Calculated properties

According to PET-OMat-S (machine-learned potential), Sc$_{3}$NiAu$_{2}$ (P4/mmm, No. 123) has a volume of 18 Å³ per atom.
According to PET-OMat-S (machine-learned potential), ZnLaScCd (F-43m) has a volume of 25 Å³ per atom.
At the MACE-MPA-0 (machine-learned potential) level, AuPdCuSn (I-4m2, No. 119) shows a volume of 17 Å³ per atom.
According to PET-OMAD-S (machine-learned potential), BeSnPAs (I2$_{1}$2$_{1}$2$_{1}$, No. 24) has a volume of 21 Å³ per atom.
At the vdW-DF level, NbCu$_{2}$ (P6/mmm, No. 191) shows a volume of 14 Å³ per atom.
According to HISS, Ba2OsH6 (Fm-3m) has a volume of 14 Å³ per atom.
At the DFT (PBEsol) level, TiSi2C3 (P3m1) (at 5 GPa) shows a volume of 11 Å³ per atom.
At the MS-PBEl level, Nb$_{2}$WMo (F-43m, No. 216) shows a volume of 17 Å³ per atom.
According to r2SCAN+D3(BJ), Sr6PtAg (Amm2) has a volume of 40 Å³ per atom.
At the MACE-MPA-0 (machine-learned potential) level, CaTa$_{2}$O$_{6}$ (C2/m, No. 12) shows a volume of 14 Å³ per atom. Experiment gives CaTa2O6 (Pnma) a volume of 12.41 Å³/atom (diffraction).
According to BEEF-vdW, TiSn$_{2}$S$_{2}$Se$_{4}$ (C2/m, No. 12) has a volume of 27 Å³ per atom.
At the PET-OMat-S (machine-learned potential) level, TaNbAsP (Imm2, No. 44) shows a volume of 17 Å³ per atom.